Compound & Space group & observed & Theory & Bulk modulus [GPa] \\
\hline
silver astatide & F-43m, #216 & - & r²SCAN+rVV10 & 30 \\
zinc hydride & P42/mnm, #136 & - & DFT (r2SCAN) & 78 \\
Sr2WO5 & P212121 & - & r²SCAN+U & 94 \\
Mo2GaC MAX phase & - & - & DFT (PBEsol) & 207 \\
ordered Hf0.5Ti0.5O2 & P21/c, #14 & Hf0.5Ti0.5O2 (columbite-type (alpha-PbO2), disordered cations, Pbcn): bulk modulus = 147 GPa (ceramic, 300 K, high-pressure x-ray diffraction) & DFT (r2SCAN) & 206 \\
perovskite-type copper(II) tantalate & Pmmm, #47 & - & r²SCAN+U & 194 \\
Ba3In2Ge4 & P31m, #157 & - & DFT (r2SCAN) & 42 \\
Ca2GeS4 & Pnma & - & r²SCAN+rVV10 & 46 \\
La3ScAlS7 & P63, #173 & - & DFT (r2SCAN) & 54 \\
PrNiSbO6 & P312, #149 & - & DFT (r2SCAN) & 159 \\
alpha-copper molybdate & - & CuMoO4 (α, P-1): bulk modulus = 67 GPa (second-order Birch-Murnaghan fit, B' fixed at 4, high-pressure powder XRD) & r²SCAN+U & 72 \\
ScNbN2 & R-3m & - & DFT (PBEsol) & 275 \\